1. InGaN2 (space group P3m1), (11-20) surface, 10.1 Å film: HSE06@PBE calculated energy gap 1.7 eV; vs observed: In0.5Ga0.5N (alloy, wurtzite, P63mc): band gap = 1.75 eV (film, 295 K, optical absorption)
2. orthorhombic AgCdIn (space group Fmmm, #69), (110) slab, 4.7 Å film: LDA calculated energy gap 0.0 eV
3. Ga2NAs (space group R3m), (11-20) surface, 7.1 Å film: LDA calculated energy gap 0.5 eV
4. NaCl-type NaBr, (001) slab, 14.8 Å film: r²SCAN calculated energy gap 5.1 eV; vs observed: bulk NaBr (NaCl structure, Fm-3m): band gap = 7.5 eV (approximate value)
5. FeB4 (space group Pnnm): SCAN calculated energy gap 0.0 eV; vs observed: band gap = 0 eV (a metal, no gap)
6. orthorhombic perovskite NaMgF$_3$, (001) slab, 8.0 Å film: rev-vdW-DF2 calculated energy gap 5.8 eV
7. Cs2InAlBr4Cl2 (space group I4/mmm), (100) surface, 15.8 Å film: GGA-PBEsol (remark: doubtful: the cells may differ in a second way, such as a distortion that only some of them made, so their differences needn't come from the stated change) calculated energy gap 3.3 eV
8. 3R-InSe, two-dimensional structure, 1 layer: PBEsol+D3(BJ) calculated energy gap 1.6 eV; vs observed: InSe (R3m): band gap = 1.67 eV (nanostructure, 3 layers, 300 K, Photoluminescence)
9. tetragonal AlBN$_2$ (space group P$\bar{4}$m2, #115): GW (G0W0@PBE) calculated energy gap 4.6 eV
10. SnSi3O8 (space group Pmmm): AM05 calculated energy gap 3.1 eV
11. rhombohedral AlNbN$_2$ (space group R$\bar{3}$m, #166), (11$\bar{2}$0) slab, 4.3 Å film: GGA-PBE calculated energy gap 0.0 eV
12. SiO2, (001) film, about 9 Å thick, with S for the outermost O: HSE06@PBE calculated energy gap 4.2 eV